First-principles data

Within r2SCAN, Pd2Sc7Te2 in No. 44 is found to have a mean atomic volume of 23 Å^3/atom.
Within r2SCAN, B1 strontia is found to have a mean atomic volume of 17 Å^3/atom. In experiments on it, the volume is 17.19 Å³/atom (298 K, diffraction).
B2 TiNi in Pm-3m was studied in r2SCAN, where its mean atomic volume equals 13 Å^3/atom. In the lab, TiNi (P21/m) shows a volume of 13.68 Å³/atom (diffraction).
Within r2SCAN+rVV10, ThAu2F8 in No. 2 is found to have a mean atomic volume of 15 Å^3/atom.
Cu3Ta7O19 in P63/m was studied in r2SCAN+rVV10, where its mean atomic volume equals 12 Å^3/atom.
Within r2SCAN, RhRuSc2 in No. 225 is found to have a mean atomic volume of 16 Å^3/atom.
Co3Pt5 in Cmmm was studied in r2SCAN, where its mean atomic volume equals 14 Å^3/atom.
BIBO (BiBO) was studied in HSE06, where its mean atomic volume equals 12 Å^3/atom. When it is measured, the volume is 11.13 Å³/atom (diffraction).
ordered Hg0.2Cd0.8Se in No. 160 was studied in r2SCAN+rVV10, where its mean atomic volume equals 29 Å^3/atom.
γ-BWO was studied in r2SCAN, where its mean atomic volume equals 14 Å^3/atom. When it is measured, the volume is 13.53 Å³/atom (296 K, diffraction).
Al5C3N in P63/mmc (no spin) was studied in r2SCAN, where its mean atomic volume equals 11 Å^3/atom. In experiments on Al5C3N (P63mc), the volume is 11.22 Å³/atom (diffraction).
Within r2SCAN+rVV10, GaSb (gallium(III) antimonide) is found to have a mean atomic volume of 28 Å^3/atom.
Ni3CuO6 in No. 146 was studied in r2SCAN, where its mean atomic volume equals 9 Å^3/atom.
Within r2SCAN, ReLa2O5 in No. 87 is found to have a mean atomic volume of 15 Å^3/atom.
Within r2SCAN, CuTi3O in No. 63 is found to have a mean atomic volume of 13 Å^3/atom.
ErNiRh2B in P4/mmm was studied in r2SCAN, where its mean atomic volume equals 14 Å^3/atom.
Within HSEsol, Al5As3S3 in No. 25 is found to have a mean atomic volume of 22 Å^3/atom.
Within r2SCAN, Ni2ScGe in No. 225 is found to have a mean atomic volume of 13 Å^3/atom.
Ni3ZrGe2 in No. 12 was studied in r2SCAN+rVV10, where its mean atomic volume equals 14 Å^3/atom.
IrBaGe3 in No. 107 was studied in r2SCAN, where its mean atomic volume equals 21 Å^3/atom.
Within r2SCAN0, Ca2SrO3 in No. 164 is found to have a mean atomic volume of 15 Å^3/atom.
CuNiCoGe2 in No. 156 was studied in r2SCAN, where its mean atomic volume equals 13 Å^3/atom.
Within r2SCAN+rVV10, RbAgHfTe3 in P21/m is found to have a mean atomic volume of 32 Å^3/atom. Experiment gives RbAgHfTe3 (P21/m) a volume of 31.51 Å³/atom (diffraction).
Within r2SCAN+rVV10, Bi3RhRb in No. 11 is found to have a mean atomic volume of 32 Å^3/atom.
Within r2SCAN, InLa2Te in No. 63 is found to have a mean atomic volume of 34 Å^3/atom.
Within r2SCAN, Pd2Zr4N in No. 227 is found to have a mean atomic volume of 17 Å^3/atom.
Within r2SCAN, ordered ZrGe1.5Si0.5 in No. 51 is found to have a mean atomic volume of 18 Å^3/atom.
Within r2SCANh, AlLa3O6 in No. 36 is found to have a mean atomic volume of 15 Å^3/atom.
AlZn3Zr2 in No. 25 was studied in r2SCAN, where its mean atomic volume equals 17 Å^3/atom.
Within r2SCAN, Fe5Ga2Si in P4/mmm is found to have a mean atomic volume of 12 Å^3/atom.
GaY3Te2 in No. 71 was studied in r2SCAN, where its mean atomic volume equals 28 Å^3/atom.
InTeCl (indium telluride chloride) in No. 14 was studied in r2SCAN+rVV10, where its mean atomic volume equals 31 Å^3/atom.